First-principles data

According to DFT (PBEsol), trigonal Na2As2SnS6 (P-3) has a frequency of the lowest Γ-point optical mode (negative values denote imaginary frequencies) of 62.31 cm⁻¹, an average high-frequency dielectric constant of 7.229 and a long-wavelength refractive index n∞ averaged over polarisation directions of 2.689.
At the optB88-vdW level, hexagonal V3Fe3Sn2 (P-6m2) (uniaxial strain ∥ [0001]: +4.5%) shows a total magnetic moment per atom of 0.75 Bohr magnetons per atom.
Measurements on In0.75Al0.25P (alloy, P63mc) find a band gap of 2.05 eV (nanostructure, 300 K, cathodoluminescence). At the HSE06@PBE level, monoclinic ordered In0.75Al0.25P (Pm) shows a calculated band-gap energy of 1.90 eV.
According to rev-vdW-DF2, monoclinic YIn2Al2N5 (Cm) (uniaxial strain ∥ [010]: +2%) has a hole effective mass (harmonic mean over directions) of 2.530 mₑ.
At the DFT (PBE) level, ScReC2 (P63/mmc) (remark: doubtful: it includes the strain energy of another functional's geometry) shows a formation energy from the elements of -0.41 eV per atom.
At the DFT (PBEsol) level, trigonal ordered Mg0.25Cd0.25Zn0.5S (P3m1) (uniaxial strain ∥ [0001]: -2%) shows a hole effective mass (harmonic mean over directions) of 0.472 mₑ, an E_strain of 2.226 meV/atom and a uniaxial tensile stress (negative in compression) of -1.643 GPa.
Measurements on unstrained MnTe (hexagonal, P63/mmc) find a density of 6 g/cm³ (298 K). At the DFT (PBEsol) level, orthorhombic manganese telluride (Cmcm) (uniaxial strain ∥ [010]: -1%) (remark: doubtful: the cell may not be fully relaxed) shows a cell parameter a of 3.903 Å, a lattice parameter c of 5.792 Å, a density ρ of 7.334 g/cm³, an avg. NN distance rNN of 2.732 Å, a shortest Mn nearest-neighbour distance of 2.732 Å and a maximum distance from Mn to its first-shell neighbors of 2.896 Å.
At the DFT (PBEsol) level, PdNi6Cu2Sn3 (P-3m1) (-3% biaxial strain in the (0001) plane) shows a cell parameter a of 4.065 Å, a lattice parameter c of 10.59 Å, a density ρ of 10.32 g/cm³, an avg. NN distance rNN of 2.481 Å, a shortest Cu nearest-neighbour distance of 2.467 Å and a maximum distance from Cu to its first-shell neighbors of 2.653 Å.
At the DFT (PBEsol) level, trigonal ordered Mg0.25Zn0.75S (P3m1) (uniaxial strain ∥ [0001]: -1.2%) shows a static relative permittivity of 8.4.
At the DFT (PBE) level, trigonal Ru2RhNi (P3m1) shows a ρλ figure of merit for basal-plane transport of 5.346 10⁻¹⁶ Ω m² and a c-axis resistivity–mean free path product of 6.084 10⁻¹⁶ Ω m².
At the DFT (PBE) level, GaB2Sb3 (P3m1) shows a density ρ of 5.808 g/cm³, an avg. NN distance rNN of 2.344 Å, a cell parameter a of 3.918 Å, a lattice parameter c of 9.821 Å and an average B-site bond length (4 nearest neighbors) of 2.351 Å.
In experiments on GeTe (R3m), the optical gap is 0.8 eV (crystalline, approximate absorption edge, probably Burstein-shifted above the true gap). At the HSE06@PBE level, rhombohedral germanium telluride shows a calculated band-gap energy of 0.65 eV.
At the DFT (PBEsol) level, beta-copper pyroarsenate shows a near-Fermi-level density of states (DOS, window half-width ≈ 0.4 eV) of 0.211 states/eV per atom, a spin polarisation of the electronic states near the Fermi level of -9.34 % and a largest atomic spin magnetic moment of 0.552 Bohr magnetons.
According to r2SCAN meta-GGA, Sn3STe2 (P-3m1) (remark: doubtful: it includes the strain energy of another functional's geometry) has a formation energy from the elements of -0.29 eV per atom.
At the DFT (PBEsol) level, monoclinic HfTi2NiSi4 (Pm) (uniaxial strain ∥ [001]: -1.5%) shows a calculated band-gap energy of 0.00 eV.
According to DFT (PBEsol), CaMgOS (R3m) (remark: doubtful: the cell's symmetry or starting geometry may have kept it from a lower structure) has an atomic volume of 15.5 A^3/atom.
According to r2SCAN meta-GGA, Li2FeO3 (Cmc21) (-2% biaxial strain in the (100) plane) (remark: doubtful: the cells may differ in a second way, such as a distortion that only some of them made, so their differences needn't come from the stated change) has a largest atomic spin magnetic moment of 3.048 Bohr magnetons.
According to PET-OMat-S (machine-learned potential), trigonal ZrTa5C6 (P-3m1) (under biaxial strain of -3% in the (0001) plane) has an atomic volume of 11.1 A^3/atom.
At the r2SCAN meta-GGA level, NbW2Mo3 (Cmm2) (+3% biaxial strain in the (010) plane, other dimensions held) shows a near-Fermi-level density of states (DOS, window half-width ≈ 0.2 eV) of 0.486 states/eV per atom, an E_strain of 50.71 meV/atom and an average in-plane normal stress (+ tensile, − compressive) of 15.90 GPa.
According to DFT-LDA, CsNbSe3 (Pm-3m) has an atomic volume of 25.8 A^3/atom.
According to PBE+D3(BJ), WVAs2Cl2 (P-6m2) (at 6 GPa) has a cell parameter a of 2.923 Å, a lattice parameter c of 13.03 Å, a density ρ of 7.847 g/cm³, an avg. NN distance rNN of 2.521 Å, a shortest Cl nearest-neighbour distance of 2.503 Å and a maximum distance from Cl to its first-shell neighbors of 2.503 Å.
According to DFT (PBEsol), MoFeNi2P2 (Amm2) (+2% biaxial strain in the (001) plane) has a cell parameter a of 7.383 Å, a b-axis lattice constant of 10.11 Å, a lattice parameter c of 5.612 Å, a density ρ of 7.878 g/cm³, an avg. NN distance rNN of 2.241 Å and a shortest Fe nearest-neighbour distance of 2.244 Å.
Experiment gives GeS (Pnma) a smallest direct gap of 1.6 eV (single crystal, room-temperature absorption). According to HSE06@PBE, orthorhombic germanium monosulfide (Cmcm) (remark: doubtful) has a calculated minimum direct band gap of 1.457 eV.
According to MACE-MPA-0 (machine-learned potential), TaWNb (Amm2) has an atomic volume of 17.5 A^3/atom.
According to DFT (PBE), L12 Mg3In (remark: without LO-TO splitting) has an ω_max(Γ) of 230 cm⁻¹.
At the DFT (PBE) level, orthorhombic LuFe5Al7 (Imm2) shows an atomic volume of 14.2 A^3/atom.
Measurements on GaN (2H, P63mc) find a band gap of 3.4 eV. At the PBE0@PBE level, hexagonal gallium nitride (P63/mmc) shows a calculated minimum direct band gap of 3.548 eV.
At the HSE06 hybrid DFT level, an isolated sheet of lanthanum tritelluride (remark: doubtful: this k-mesh is coarse for a metal) shows an E_vac − EF of 5.11 eV.
At the rev-vdW-DF2 level, trigonal Ge2Ti2Te5 (P-3m1) (uniaxial strain ∥ [11-20]: -1%) shows a near-Fermi-level density of states (DOS, window half-width ≈ 0.2 eV) of 0.712 states/eV per atom, an E_strain of 0.421 meV/atom and a uniaxial tensile stress (negative in compression) of -0.583 GPa.
At the DFT (PBEsol) level, La2ReO5 (I4/m) shows a cell parameter a of 8.893 Å, a lattice parameter c of 5.961 Å, a density ρ of 7.665 g/cm³, an avg. NN distance rNN of 2.103 Å, a shortest O nearest-neighbour distance of 1.931 Å and a maximum distance from O to its first-shell neighbors of 2.392 Å.
In the lab, Ge2N2O (Cmc21) shows a = 9.312, b = 5.755, c = 5.105 Å (diffraction, on the paper's own axes). According to DFT (PBEsol), orthorhombic Ge2N2O (Cmc21) (uniaxial strain ∥ [010]: +3%) has a cell parameter a of 9.307 Å, a b-axis lattice constant of 5.969 Å, a lattice parameter c of 5.134 Å, a density ρ of 4.408 g/cm³, a maximum distance from N to its first-shell neighbors of 1.856 Å and a mean transverse normal strain of -0.448 %.
In experiments on BiAlO3 (perovskite, R3c), the density is 8.201 g/cm³ (from unit-cell volume). According to DFT (PBE), hexagonal BiAlO3 (P63/mmc) has a density ρ of 7.163 g/cm³, an avg. NN distance rNN of 1.981 Å, a cell parameter a of 3.536 Å, a lattice parameter c of 12.15 Å and an average Bi-site bond length (6 nearest neighbors) of 2.373 Å.